Calculated properties

| compound | symmetry | case | theory | result | measured |
|---|---|---|---|---|---|
| orthorhombic Mg3Hf3Cu3ZnIn2 | Imm2, #44 | - | r2SCAN | density of states within about 0.4 eV of the Fermi energy 0.312 states/eV per atom; modulus of rigidity (Hill average) 42.67 GPa; polycrystalline Young's modulus (Hill) 111.4 GPa; highest Γ-point phonon frequency of the simulation cell 269.6 cm-1; ΔE_mix vs. F-43m MgHfCuZn and F-43m MgHfCuIn -8.210 meV atom⁻¹; Poisson's ratio (Voigt–Reuss–Hill average) 0.306 | - |
| cubic Ba6SnS8 | Fm-3m, #225 | - | r2SCAN | mass per unit volume 3.950 g/cm³; mean nearest-neighbor separation 2.921 Å; lattice parameter a 12.63 Å; ⟨dNN⟩ (Ba site, 6-fold coordination) 3.186 Å | - |
| ScAlPAs | Cm | - | PET-OMat-S (machine-learned potential) | bulk elastic modulus 63 GPa | - |
| orthorhombic YAgSSe | Cmm2, #35 | +0.75% uniaxial strain parallel to [010] | HSE06 | calculated Eg 1.9 eV | - |
| rhombohedral MgYCu3Ag | R3m, #160 | - | PBEsol | bulk elastic modulus 102 GPa | - |
| rhombohedral magnesium hafnate | R-3, #148 | - | r2SCAN+D3(BJ) | calculated Eg 5.6 eV | - |
| rutile TiO2 | P42/mnm | - | r2SCAN+rVV10 | volume per atom 10 Å³ per atom | volume = 10.39 Å³/atom (300 K, diffraction) |
| orthorhombic TiGaSi | Cmcm, #63 | +2.4% biaxial strain in (001), no Poisson relaxation | PBEsol | density of states within about 0.2 eV of the Fermi energy 0.532 states/eV per atom; E_strain 14.24 meV atom⁻¹; ⟨σ∥⟩ (tension positive) 6.061 GPa | - |